Calculated properties

SrCaFeNbO6 (F-43m), at 10 GPa by PBE (remark: doubtful) -> magnetic moment 0.1 μB/atom
inverse Heusler Mn2CoGe (F-43m) by PBEsol (remark: doubtful) -> magnetic moment 0.8 μB/atom [measured: saturation moment per atom = 0.7475 μB (polycrystal, 5 K, SQUID)]
LaBi2TiO6 (P3m1) by PBE -> magnetic moment 0.1 μB/atom
FeCoPtNi5 (P4/mmm), -2.4% uniaxial strain along [110] by PBE -> magnetic moment 1.0 μB/atom
Sr2TiRuO6 (P4/mbm) by TPSS -> magnetic moment 0.2 μB/atom
Fe2ReO6 (P42/mnm) by r2SCAN -> magnetic moment 0.0 μB/atom
V7WCN5 (Amm2), on the lattice of Nb7WCN5 by r2SCAN (remark: doubtful) -> magnetic moment 0.1 μB/atom
RbTl2CrO3 (Pnma) by PBE+U -> magnetic moment 0.4 μB/atom
CoNi2Cu (P4mm), -3% biaxial strain in the (001) plane by LDA -> magnetic moment 0.6 μB/atom
CaLaCo2O6 (Fm-3m) by PBEsol -> magnetic moment 0.4 μB/atom
FeCo9 (P-6m2), at 6 GPa by PBEsol -> magnetic moment 1.6 μB/atom
Co2FeAl (Cmcm) by LDA -> magnetic moment 1.2 μB/atom [measured: Co2FeAl (Heusler, Fm-3m): saturation moment per atom = 1.24 μB]
epsilon-Fe3N by PBEsol -> magnetic moment 1.5 μB/atom [measured: net moment = 1.5 μB/atom]
GdRuNiSi2 (I-4m2) by PBE -> magnetic moment 1.4 μB/atom
Mo2ReS6 (P3m1), +3% biaxial strain in the (0001) plane, other dimensions held by PBE+D3(BJ) -> magnetic moment 0.0 μB/atom
SrCoGeO4 (Pnma) by PBE+U -> magnetic moment 0.0 μB/atom
CaFe2PAs (P3m1), at 4 GPa by LDA -> magnetic moment 0.0 μB/atom
K3MnF5 (P4/mbm) by r2SCAN -> magnetic moment 0.6 μB/atom
VPtS4 (P2/m) by r2SCAN+rVV10 -> magnetic moment 0.2 μB/atom
MnFe4 (I4/mmm) by PBE (remark: doubtful) -> magnetic moment 1.3 μB/atom
Mn4Co3O8 (C2/m) by r2SCAN -> magnetic moment 0.3 μB/atom
Cs3MgFe2F9 (P63/mmc) by PBE+U -> magnetic moment 0.0 μB/atom
Fe3Co2Ni (P4/mmm) by PBE -> magnetic moment 2.0 μB/atom
CrNi3Tl2Se4 (P-4m2), +1% uniaxial strain along [001] by r2SCAN (remark: doubtful) -> magnetic moment 0.4 μB/atom